Simulation summary

With r2SCAN+rVV10, we obtain for NaRhO2 (#194) a V/N of 10.7 Å3/atom. Experiment gives NaRhO2 (R-3m) a volume of 10.75 Å³/atom (diffraction). With r2SCAN, we obtain for ordered Hf0.2Zr0.8N (#87) a V/N of 12.0 Å3/atom. With r2SCAN+rVV10, we obtain for AsSeS (#12) a V/N of 22.6 Å3/atom. Calculations on ramsdellite manganese dioxide (#62) with r2SCAN yield a V/N of 9.9 Å3/atom. As measured, MnO2 (Pnma) has a volume of 9.87 Å³/atom (diffraction). Calculations on ErCoAl (#38) with r2SCAN yield a V/N of 17.2 Å3/atom. Calculations on CaRu2B2 (Fddd) (no spin) with r2SCAN yield a V/N of 14.5 Å3/atom. Calculations on Fe3B2 (P4/mbm) with revTPSS yield a V/N of 8.5 Å3/atom. Calculations on Ca4IrO6 (#167) with HSE06 yield a V/N of 12.8 Å3/atom. Experiment gives it a volume of 12.59 Å³/atom (293 K, diffraction).